Calculated properties

PBEsol run on ordered Mg0.2Cd0.2Zn0.6Se in R3m, rhombohedral, lattice fixed to that of MgCdZn3S5 finished: calculated band gap = 1.32 eV
PBEsol run on AlMn2Nb in Fm-3m, cubic finished: density = 7.325 g/cm³, mean distance to the nearest neighbour = 2.567 Å, lattice constant a = 5.928 Å, mean distance from the Nb site to its 8 nearest neighbours = 2.567 Å
PBE run on MnCoOS in Cm, +2% uniaxial strain along [010] finished: magnetic moment = 0.00 μB/atom
PBE run on WMoIrPt in Pmm2, -1% uniaxial strain along [001] finished: density of states within about 0.2 eV of the Fermi level = 0.523 states/eV per atom, mean Fermi velocity = 5.169 10⁵ m/s, energy relative to the unstrained cell = 2.200 meV/atom, uniaxial stress, positive in tension = -4.854 GPa
PBE run on MoRe in Cmm2 finished: volume = 15.4 Å³/atom
PBE run on galena (PbS) in Fm-3m, cubic (remark: without LO-TO splitting) finished: highest zone-center phonon = 56 cm-1 [experimental value: highest zone-centre phonon 65 cm⁻¹ (at 300 K)]
PBE run on LaYTa2O8 in P2, +1% uniaxial strain along [010], other dimensions held finished: mean distance to the nearest neighbour = 2.007 Å, shortest distance from La to its first shell of neighbours = 2.399 Å, longest distance from La to its first shell of neighbours = 2.716 Å
TPSS run on wurtzite InSb finished: volume = 36.0 Å³/atom [experimental value: InSb (F-43m): volume 34.12 Å³/atom (diffraction)]
PBEsol run on rock-salt CHf, -1% biaxial strain parallel to (001) finished: lowest optical phonon at the zone centre (negative if imaginary) = 435.1 cm⁻¹
PBE run on PdAu2In3 in Cmmm, -2% biaxial strain in the (100) plane (remark: doubtful) finished: density of states within about 0.4 eV of the Fermi level = 0.373 states/eV per atom
PBE+U run on F10MgV2 in C2/m, monoclinic finished: formation energy = -3.20 eV/atom
rVV10 run on C, freestanding sheet, ε_biax = -1.5% in plane finished: energy relative to the unstrained cell = 15.85 meV/atom, mean in-plane stress, positive in tension = -6.588 N/m
PBEsol run on Cd2O4S in P2/c, monoclinic (remark: doubtful: it includes the strain energy of another functional's geometry) finished: formation energy = -1.21 eV/atom
PBE run on ordered ReSe1.5S0.5, freestanding sheet finished: density of states within about 0.2 eV of the Fermi level = 0.264 states/eV per atom
PBEsol run on Bi5Pb in P-62m, hexagonal (remark: doubtful) finished: density of states within about 0.2 eV of the Fermi level = 0.560 states/eV per atom
PBE run on MgS2TeZn2 in Imm2, orthorhombic (remark: without LO-TO splitting) finished: highest zone-center phonon = 332 cm-1
PBEsol run on BaO6PbZr2 in P4/mmm, tetragonal, uniaxial strain ε = -1.6% along [001] finished: calculated band gap = 3.33 eV
PBE run on N2NbTi in C2, monoclinic (remark: doubtful: it includes the strain energy of another functional's geometry) finished: formation energy = -1.38 eV/atom
PBEsol run on L12 Fe3Ni in Pm-3m, cubic (remark: doubtful) finished: magnetic moment = 1.51 μB/atom
PBEsol run on ordered Sb2S1.5Se0.5Te, freestanding sheet, uniaxial ε = +1% along the shortest lattice translation (remark: doubtful) finished: electron affinity = 4.64 eV
PBEsol run on YSc2GaN4 in C2/m, -1.2% uniaxial strain along [001] finished: electron effective mass = 0.21 m_e
PBE+D3(BJ) run on ordered WSe1.5Te0.5 in P3m1, trigonal, +2% biaxial strain parallel to (0001) finished: calculated band gap = 0.61 eV
PBE run on AlO6Sc3 in R3, rhombohedral (remark: doubtful) finished: hole mass (harmonic mean over directions) = 1.353 m_e
SevenNet-l3i5 (machine-learned potential) run on CaO6PbZr2 in P4/mmm, tetragonal finished: lowest optical phonon at the zone centre (negative if imaginary) = -193.3 cm⁻¹